CuMn2BiSe4 (Cm) | LDA | maximum local spin moment 3.784 μ_B
rhombohedral LiErSe₂ (R-3m), +2.4% biaxial strain in the (0001) plane, other dimensions held | PBE+U | maximum local spin moment 2.988 μ_B
rhombohedral Mo₆MnSe₈ (R-3) | PBEsol | maximum local spin moment 4.019 μ_B
rhombohedral MnPSe₃ (R-3), at 8 GPa | rSCAN | maximum local spin moment 4.078 μ_B; vs measured: MnPSe3 (R-3) at ambient pressure: ordered moment 4.74 μB (for Mn, 4.2 K, neutron powder diffraction)